DFT results

A15 V3Sb by rev-vdW-DF2 => volume 14.7 Å³ per atom [measured: volume = 15.07 Å³/atom (diffraction)]
Na4I3Br (Pm-3m) by TPSS => volume 33.1 Å³ per atom